{"compound": "SnNbS2", "space_group": "P63/mmc", "method": "r2SCAN, from the Fermi surface", "mean intraband plasma frequency [eV]": 4.25}
{"compound": "Hf3Zr3OsBi2", "space_group": "P-62m", "method": "DFT-r2SCAN", "total magnetic moment per atom [μB/atom]": 0.00}
{"compound": "orthorhombic calcium orthostannate", "space_group": "Pbam", "method": "DFT-HSE06", "calculated E_g^dir [eV]": 4.57, "calculated E_g^SOC [eV]": 4.50, "expt.": "band gap 5.05 eV"}
{"compound": "trigonal Pd₂CuAl₃", "space_group": "P-3m1", "method": "DFT-r2SCAN", "width of the photon-energy interval showing hyperbolic behaviour [eV]": 0.00, "chroma C*": 2, "CIELAB lightness": 73, "CIE a*": -1, "b* value": -2, "minimum principal-axis plasma energy ħω_p,min [eV]": 5.91}
{"compound": "trigonal BaCa₂GeF₂", "space_group": "P-3m1", "method": "r2SCAN, of the electrons alone, at long wavelengths", "RI": 2.542, "n_max − n_min": 0.172}
{"compound": "monoclinic Pb₂WO₅", "space_group": "C2/m", "method": "DFT-r2SCAN", "calculated bandgap [eV]": 3.36, "expt.": "band gap 3.9 eV (powder, UV/Vis reflectance absorption edge)"}
{"compound": "monoclinic LiGe₂O₃(OH)₃", "space_group": "Cm", "method": "r2SCAN+rVV10", "density ρ [g/cm3]": 4.22, "energy above the convex hull of competing phases [meV atom⁻¹]": 0, "crystal binding energy relative to isolated atoms [eV atom⁻¹]": 4.48}
{"compound": "monoclinic CsHBr₄", "space_group": "Cm", "method": "DFT-r2SCAN", "mean atomic volume [Å3/atom]": 33.7}
{"compound": "trigonal YInTeO₆", "space_group": "P321", "method": "DFT-r2SCAN", "formation energy from the elements [eV atom⁻¹]": -2.20}
{"compound": "monoclinic Cs₃AuTe₂", "space_group": "C2/c", "method": "r2SCAN+rVV10", "rigidity modulus [GPa]": 4.2, "modulus of elasticity in tension [GPa]": 11.4}
{"compound": "cubic YMgCdIn", "space_group": "F-43m", "method": "DFT-PBEsol", "total magnetic moment per atom [μB/atom]": 0.00}
{"compound": "trigonal Y₂CI₂", "space_group": "P-3m1", "method": "DFT-r2SCAN", "high-frequency dielectric constant": 7.67}
{"compound": "tetragonal HfCu₂Si₂", "space_group": "I4/mmm", "method": "DFT-PBEsol", "formation energy from the elements [eV atom⁻¹]": -0.44}
{"compound": "PbLaAlS4", "space_group": "P21", "method": "DFT-r2SCAN", "density ρ [g/cm3]": 4.69, "energy above the convex hull of competing phases [meV atom⁻¹]": 40, "crystal binding energy relative to isolated atoms [eV atom⁻¹]": 4.70}
{"compound": "tetragonal YZr₂H₃", "space_group": "P4/nmm", "method": "DFT-r2SCAN", "mean atomic volume [Å3/atom]": 14.0}
{"compound": "tetragonal Sc₂HfZrN₄", "space_group": "P4/mmm", "method": "DFT-r2SCAN", "calculated bandgap [eV]": 0.00}
{"compound": "ScTe", "space_group": "P63/mmc", "method": "r2SCAN, for the best-conducting or the mean polarisation", "lowest plasmon energy for the electric field along the most conductive direction or averaged over directions [eV]": 2.06}
{"compound": "orthorhombic InAlP₂S₈", "space_group": "P222", "method": "DFT-HSE06", "calculated bandgap [eV]": 3.54}
{"compound": "orthorhombic cesium dibromochloride", "space_group": "Pmc2₁", "method": "r2SCAN+rVV10 with independent particles and HSE06's gap", "ε_∞ (IPA)": 4.17, "V-number": 7.1, "spread in the absorption edge across light polarizations [eV]": 3.76, "absorption coefficient at 589 nm [per μm]": 0.00}
{"compound": "tetragonal Li₃MgPd₂Si₂", "space_group": "P-4m2", "method": "DFT-r2SCAN", "density ρ [g/cm3]": 4.79, "energy above the convex hull of competing phases [meV atom⁻¹]": 6, "crystal binding energy relative to isolated atoms [eV atom⁻¹]": 3.52, "N(E_F) [per eV per atom]": 0.32}
{"compound": "YMgSn", "space_group": "I4/mmm", "method": "r2SCAN, for the best-conducting or the mean polarisation", "lowest plasmon energy for the electric field along the most conductive direction or averaged over directions [eV]": 13.49}
{"compound": "monoclinic NaVMoO₆", "space_group": "Cm", "method": "DFT-r2SCAN", "density ρ [g/cm3]": 3.81, "energy above the convex hull of competing phases [meV atom⁻¹]": 3, "crystal binding energy relative to isolated atoms [eV atom⁻¹]": 5.47}
{"compound": "CsMgP", "space_group": "P4/nmm", "method": "DD-r2SCANH with spin-orbit coupling", "DD-r2SCANH minimum direct gap minus fundamental gap [eV]": 0.04}
{"compound": "orthorhombic BiInMoO₆", "space_group": "Pca2₁", "method": "DFT-r2SCAN", "remark": "without LO-TO splitting", "highest optical phonon frequency at Γ [1/cm]": 914}